Computed values

DFT (PBEsol) run on Ti6AgGe (No. 187) finished: bulk elastic modulus = 132 GPa
r2SCAN meta-GGA run on Sr2CN2F2 (No. 164), -0.5% [1-100] uniaxial strain finished: E_strain = 0.091 meV per atom, applied uniaxial stress (σ > 0 for tension) = -0.352 GPa
r2SCAN meta-GGA run on TaN (P-62m), -0.8% biaxial strain in the (0001) plane finished: N(E) within ~0.2 eV of EF = 0.084 states/eV per atom, E_strain = 3.301 meV per atom, average of the two in-plane principal stresses (tension taken as positive) = -5.844 GPa
rVV10 run on V2Sn (No. 139) finished: lowest optical phonon frequency at Γ (imaginary shown as negative) = 169.8 cm⁻¹
DFT (PBEsol) run on ordered Zr0.75Ti0.25Si (No. 6) finished: ρ(300 K) = 20.9 μΩ cm
PET-OMat-S (machine-learned potential) run on ordered GeS0.4Se0.4Te0.2 (No. 160) finished: V/N = 23.7 Å3/atom
HLE16 run on Sb3GaS3Se3 (No. 146) finished: average ε∞ = 12.54, n_avg (long-wavelength limit, mean over directions) = 3.541
DFT (PBEsol) run on Mg3BN3 (P63/mmc), -3% biaxial strain in the (0001) plane, other dimensions held finished: E_strain = 19.25 meV per atom, average of the two in-plane principal stresses (tension taken as positive) = -8.753 GPa
MS0 run on Si7C (Amm2), -2% biaxial strain in the (010) plane finished: N(E) within ~0.2 eV of EF = 0.065 states/eV per atom
r2SCAN meta-GGA run on TiAg2Al (No. 225) finished: V/N = 16.4 Å3/atom
DFT (PBEsol) run on half-Heusler VCoSn (remark: without LO-TO splitting) finished: highest Γ-point phonon frequency = 268 cm⁻¹
WC run on CoPtCu10 (No. 12), pressurized to 6 GPa finished: magnetization M = 0.10 μ_B/atom
DFT (PBEsol) run on La2GaAl2Ge (No. 187), +0.5% equibiaxial strain in (0001) (remark: without LO-TO splitting) finished: highest Γ-point phonon frequency = 340 cm⁻¹
DFT-LDA run on CaSn2Sb (No. 123) (remark: doubtful) finished: ⟨vF⟩ = 7.122 10⁵ m/s
PET-OMat-S (machine-learned potential) run on CaNiSi (P4/nmm) finished: formation energy from the elements = -0.56 eV/atom
DFT (PBEsol) run on ordered Al0.5In1.5O3 (No. 146) finished: elastic stiffness coefficient c33 = 240.2 GPa, elastic stiffness coefficient c44 = 71.46 GPa, Poisson's ratio from the Hill-averaged bulk and shear moduli = 0.311, longitudinal sound speed in the polycrystalline material = 6.457 km/s, speed of sound (shear waves, polycrystal) = 3.380 km/s, Debye temperature (elastic) = 498.0 K
DFT (PBEsol) run on L10 VPt, +4.5% equibiaxial strain in (100) finished: N(E) within ~0.2 eV of EF = 0.818 states/eV per atom, ⟨vF⟩ = 4.129 10⁵ m/s, E_strain = 96.94 meV per atom, average of the two in-plane principal stresses (tension taken as positive) = 23.01 GPa
Stillinger-Weber (force field) run on Hg3STeSe (Cc) finished: bulk elastic modulus = 52 GPa
DFT (PBEsol) run on NbNi4Ga (No. 12), -1% equibiaxial strain in (010) finished: N(E) within ~0.2 eV of EF = 0.611 states/eV per atom, E_strain = 1.249 meV per atom, average of the two in-plane principal stresses (tension taken as positive) = -1.879 GPa
PET-OMAD-S (machine-learned potential) run on YGa2Ge2 (No. 139) finished: V/N = 20.0 Å3/atom
HISS run on ordered PbMnS1.5Te0.5 (No. 6) (remark: not the ground state) finished: magnetization M = 1.25 μ_B/atom
DFT (PBEsol) run on AlB2-type ScB2 (No. 191), -1.5% [0001] uniaxial strain finished: V/N = 9.7 Å3/atom; vs experimental value: unstrained ScB2 (P6/mmm): volume 10.08 Å³/atom (diffraction)
PBEsol+DMFT run on Fe7Mn (No. 229) finished: calculated E_gap = 0.00 eV
HSE06 hybrid DFT run on L10 MnAl, +1% [100] uniaxial strain (remark: doubtful) finished: E_strain = 0.857 meV per atom, applied uniaxial stress (σ > 0 for tension) = 1.748 GPa
rigid-ion Morse (force field) run on Ba2ZrSnO6 (No. 123) finished: arithmetic mean of the Voigt and Reuss shear moduli = 99.10 GPa, Hill-averaged Young's modulus = 248.2 GPa, elastic stiffness coefficient c11 = 324.9 GPa, elastic stiffness coefficient c12 = 88.79 GPa, elastic stiffness coefficient c13 = 90.36 GPa, elastic stiffness coefficient c33 = 315.0 GPa
HSE06 hybrid DFT run on CaMgS2 (No. 123), +3.6% equibiaxial strain in (001) finished: V/N = 21.7 Å3/atom
HSE06 hybrid DFT run on HgTlGaSnBr4 (No. 8) finished: formation energy from the elements = -0.70 eV/atom
PET-OMat-S (machine-learned potential) run on In2AlGa3P4Sb2 (No. 8) finished: arithmetic mean of the Voigt and Reuss shear moduli = 29.89 GPa, Hill-averaged Young's modulus = 75.85 GPa, maximum phonon frequency at Γ (simulation cell) = 399.8 cm⁻¹, energy of mixing ΔE_mix (reference states: InGa2P2Sb and InAl2P2Sb, both in space group Cm) = 8.675 meV per atom, Poisson's ratio from the Hill-averaged bulk and shear moduli = 0.269, Vickers hardness (empirical model) = 4.514 GPa
DFT (PBEsol) run on ZrMoZn4 (No. 216), +0.5% equibiaxial strain in (111) finished: V/N = 14.7 Å3/atom
HSE06 hybrid DFT run on Ca2Sc2O5 (P4/mmm) finished: V/N = 13.6 Å3/atom
DFT-LDA run on Li2YGaTe4 (No. 82) finished: CBM effective mass = 0.53 mₑ
DFT (PBEsol) run on La2HfO5 (No. 63) finished: lowest optical phonon frequency at Γ (imaginary shown as negative) = 54.48 cm⁻¹, directionally averaged lattice thermal conductivity κL at 300 K = 5.706 W/(m·K), average lattice thermal conductivity of the isotopically pure crystal at 300 K = 5.710 W/(m·K)